Simulation summary

[PET-OMat-S (machine-learned potential)] Al3NiPt2 [P-4m2], pressure: 8 GPa: mean atomic volume = 15.9 Å³/atom
[vdW-DF3-opt2] HfNbPtS6 [P3m1]: mean atomic volume = 19.9 Å³/atom
[PET-MAD-S 1.6 (machine-learned potential)] HfPtS4 [I41md]: mean atomic volume = 20.5 Å³/atom
[SevenNet-l3i5 (machine-learned potential)] cubic tungsten carbide: mean atomic volume = 10.6 Å³/atom [measured: WC (P-6m2): volume 10.38 Å³/atom (300 K, diffraction)]
[DFT (PBEsol)] Pb3MgS4 [P4/mmm]: mean atomic volume = 24.0 Å³/atom
[r2SCAN meta-GGA] Rh2Se6Sr [P-31m]: mean atomic volume = 23.6 Å³/atom
[SevenNet-0 (machine-learned potential)] Ca2ScBiO6 [Fm-3m]: mean atomic volume = 14.1 Å³/atom
[HSE06 hybrid DFT] Cs2H4Mg [I4/mmm]: mean atomic volume = 19.8 Å³/atom [measured: Cs2H4Mg (Pnma): volume 23.59 Å³/atom (diffraction)]
[DFT (PBEsol)] Ta4Mn [I4/m]: mean atomic volume = 16.3 Å³/atom
[DFT (PBEsol)] SrFeAl2 [P21/m]: mean atomic volume = 20.6 Å³/atom
[MACE-MPA-0 (machine-learned potential)] In3Pd2PtTa3 [P-62m]: mean atomic volume = 17.7 Å³/atom
[PET-MAD-S 1.6+D3(BJ) (machine-learned potential)] ordered Ga0.5Al0.5Te0.125Se0.875 [P3m1], (0001) biaxial strain, ε = -1.5%: mean atomic volume = 24.7 Å³/atom
[DFT (PBEsol)] PbTe3 [P4/nmm]: mean atomic volume = 32.2 Å³/atom
[r2SCAN meta-GGA] LuN2Y [P-3m1], (0001) biaxial strain, ε = +1.2%: mean atomic volume = 14.3 Å³/atom
[r2SCAN+D3(BJ)] indium monotelluride [C2/m]: mean atomic volume = 35.7 Å³/atom [measured: InTe (Fm-3m): volume 29.22 Å³/atom (diffraction)]
[DFT (PBEsol)] cubic strontium titanate [Pm-3m]: mean atomic volume = 11.8 Å³/atom [measured: volume 11.91 Å³/atom (diffraction)]